Co1 Cu1 P2 Sr2 in P-6m2, hexagonal / MACE-MPA-0 (machine-learned potential) / mean atomic volume: 20.6 Å³/atom
WO3 in Pbcn, Fe substituting for W, 1 in 8 / r2SCAN / total spin moment m_s of the cell: 2 μB / highest spin magnetic moment among all atomic sites: 1.860 μB
Ba1 La2 O6 Ru1 in R-3, rhombohedral, La-site Lu, 1 out of 8 / HISS / calculated occupied-unoccupied gap: 3.172 eV / total spin moment m_s of the cell: 8 μB / highest spin magnetic moment among all atomic sites: 1.444 μB
O16 Pd1 Si7 in P1, triclinic, mid pair / LDA (remark: doubtful: it includes the strain energy of another functional's geometry) / pair interaction energy (negative = attractive): 0.033 eV
Co4 Rh1 in I4/mmm, tetragonal, (001) face, film thickness 8.7 Å / PBEsol+SOC / surface formation energy: 2.84 J/m^2
As5 La1 in P2_1/m, monoclinic, neutral As vacancy (3-fold site), 36-atom host supercell / mBEEF / calculated occupied-unoccupied gap: 0.000 eV
Cu4 Ni4 Rh1 in I4/mmm, tetragonal, (001) face, film thickness 7.0 Å / r2SCAN / average DOS within approximately ±0.2 eV of the Fermi level: 1.007 states/eV per atom / highest spin magnetic moment among all atomic sites: 0.755 μB
Ag1 Ti1 Zr1, slab model of the (101) surface, thickness of about 10 Å, with substitution of the outermost Ag by Au / optB88-vdW / net magnetization: 0.11 μB per atom
Cu1 La2 O4 in Cmce, orthorhombic, Cu-site In, 1 out of 4 / r2SCAN / average DOS within approximately ±0.4 eV of the Fermi level: 0.089 states/eV per atom
Cl2 H1 Rb3 in P-3m1, trigonal, (10-10) face, film thickness 11.7 Å / HSE06 / calculated band gap: 3.31 eV
Pb3 Se1 Te2 in Immm, orthorhombic, (001) face, film thickness 6.7 Å / HSE06 / calculated band gap: 0.00 eV
Cu4 Pd5 W1 in P4/mmm, tetragonal, (110) face, film thickness 3.9 Å / PBEsol / electron work function: 5.02 eV
Al1 Cu2 Ga1 S4 in C2, monoclinic / HSE06 / unit-cell parameter a: 7.572 Å / unit cell dimension b: 10.49 Å / length of lattice vector c: 5.353 Å / mass per unit volume: 3.889 g/cm^3 / mean NN distance: 2.283 Å / average distance from Al to its 4 nearest neighbors: 2.263 Å
Ag10 Ba1 Zn2 in P-1, triclinic, neutral Zn vacancy, 26-atom host supercell / rev-vdW-DF2 / average DOS within approximately ±0.4 eV of the Fermi level: 0.330 states/eV per atom
TiMoGe4 in C2/m, Zr substituting for Ti, 1 in 6 / optB86b-vdW (remark: doubtful: it includes the strain energy of another functional's geometry) / ΔE_sub: -0.12 eV
Br2 Li4 N1 Na1 in R-3m, rhombohedral, (11-20) face, film thickness 7.6 Å / HSE12s / electron affinity: 1.88 eV
Al1 Ga3 In1 P4 Sb1 in Pm, monoclinic / MS0 (remark: doubtful: the gap is so narrow that the bands may be inverted) / hole effective mass m_h* harmonically averaged over directions: 0.187 m_e
Ag2 Cr3 O16 Sc2 W1 in P-4m2, tetragonal / r2SCAN / hole effective mass m_h* harmonically averaged over directions: 2.278 m_e / mixing enthalpy with respect to I-4m2 ScAgCr2O8 and I-4m2 ScAgW2O8: -19.03 meV atom⁻¹
WPd12Sn3 in P4/mmm, Pt substituting for Pd (site 3 of 5), 8.33% Pt / LDA / average DOS within approximately ±0.4 eV of the Fermi level: 0.519 states/eV per atom
NbW7 in R-3m, neutral Nb vacancy, 32-atom cell / r²SCAN+D3(BJ)+SOC / average DOS within approximately ±0.4 eV of the Fermi level: 0.427 states/eV per atom
YInO3 in Pnma, Ga substituting for In, 1 in 8 / PBEsol / ΔE_sub: -0.78 eV
MnPt4Ni5 in P4/m / PBEsol / average DOS within approximately ±0.4 eV of the Fermi level: 1.357 states/eV per atom / spin polarisation near the Fermi level: -16.53 % / highest spin magnetic moment among all atomic sites: 3.327 μB
B1 Cd1 Li1 O3 in P-1, triclinic / HSE06 / mean atomic volume: 11.1 Å³/atom [expt.: volume = 10.99 Å³/atom (diffraction)]
Au2 Pt3 in R-3m, rhombohedral / PET-OMat-S (machine-learned potential) / lowest zone-centre optic mode frequency (negative when imaginary): 26.83 cm⁻¹